Formula & Symmetry & System & Theory & Remark & Result & expt. \\
\hline
AgCoRhF6 & P312 & at 300 K & r2SCAN+U & - & lattice thermal conductivity (a) 2.3 W/(m K); lattice thermal conductivity (b) 2.3 W/(m K); lattice thermal conductivity (c) 1.1 W/(m K) & - \\
ThCl4 & I41/amd & - & r2SCAN+rVV10 & - & volume 27 Å³/atom & volume 26.88 Å³/atom (diffraction) \\
rhombohedral LaWN3 & - & - & r²SCAN & signs depend on the cell's orientation & electrons' part of the Pockels coefficient (r51) -1.50 pm/V; electrons' part of the Pockels coefficient (r33) -3.01 pm/V; electrons' part of the Pockels coefficient (r13) -1.17 pm/V; electrons' part of the Pockels coefficient (r22) -0.49 pm/V & - \\
Y2O2(CN2) & P-3m1 & conduction electrons & r2SCAN+SOC & - & Seebeck coefficient at 900 K (doping 1e+18 per cm³) -656 μV/K; Seebeck coefficient at 900 K (doping 1e+19 per cm³) -459 μV/K; Seebeck coefficient at 900 K (doping 1e+20 per cm³) -271 μV/K; Seebeck coefficient at 900 K (doping 1e+21 per cm³) -130 μV/K & - \\